DFT results

Experiment gives PdCl2 (phase not stated) a formation enthalpy of -199 kJ/mol, or -0.687 eV/atom (298 K). optB86b-vdW gives PdCl2 (space group C2/m) an enthalpy of formation of -0.60 eV atom⁻¹.

r2SCAN predicts that SiHS (space group #43) (NM calculation) has a computed electronic band gap of 3.14 eV.

r2SCAN+rVV10 predicts that YbBrCl (space group Pnma) has a crystallographic density D_x of 6.74 g/cm^3, a formation energy with respect to competing phases of 4 meV/atom and a cohesive energy per atom of 4.11 eV atom⁻¹.

r2SCAN predicts that CoCs2H7 (space group #44) has a crystallographic density D_x of 3.12 g/cm^3, a formation energy with respect to competing phases of -24 meV/atom and a cohesive energy per atom of 2.46 eV atom⁻¹.

r2SCAN gives RuCrGdB6 (space group #44) an enthalpy of formation of -0.48 eV atom⁻¹.

r2SCAN+U predicts that Cs2NiO3 (space group P-1) has a cell volume per atom of 21.7 Å³ per atom.

PBE gives Ir5CoMgU (space group #123) a site magnetic moment (max.) of 1.50 Bohr magnetons, a saturation magnetization of 0.16 T, a magnitude of the spin polarisation of the Fermi-level density of states of 43 % and a lowest energy among non-FM spin configurations, referenced to FM of 5 meV per magnetic atom.

r2SCAN predicts that CuPt-ordered Ga0.5Al0.5As has a cell volume per atom of 22.8 Å³ per atom.

r2SCAN+U gives NbCrKF6 (space group #119) (remark: the magnetic order is undecided) a magnetic moment per atom of 0.22 Bohr magnetons per atom.

r2SCAN gives AlLiK2As2 (space group #72) a magnetic moment per atom of 0.00 Bohr magnetons per atom.

r2SCAN predicts that Ni2CsS2 (space group #139) (remark: the magnetic order is undecided) has a site magnetic moment (max.) of 0.95 Bohr magnetons, a saturation magnetization of 0.00 T, a magnitude of the spin polarisation of the Fermi-level density of states of 0.0 % and a lowest energy among non-FM spin configurations, referenced to FM of -3 meV per magnetic atom.

r2SCAN gives LiAu2F6 (space group C2/c) a cell volume per atom of 14.7 Å³ per atom.

r2SCAN gives Li4Cd6Se5S3 (space group P-4m2) a shear modulus μ of 19 GPa and a Young's modulus of elasticity of 50 GPa.

When Zr3N4 (I-43d) is measured, the volume is 10.94 Å³/atom (diffraction). PBE predicts that Zr3N4 (space group P21/m) has a cell volume per atom of 16.4 Å³ per atom.

r2SCAN predicts that V2KP2 (space group #139) has a crystallographic density D_x of 3.22 g/cm^3, a cohesive energy per atom of 4.09 eV atom⁻¹ and a total DOS at the Fermi energy of 0.351 per eV per atom.

PBE0 predicts that RbSiF5 (space group #33) has a magnetic moment per atom of 0.00 Bohr magnetons per atom.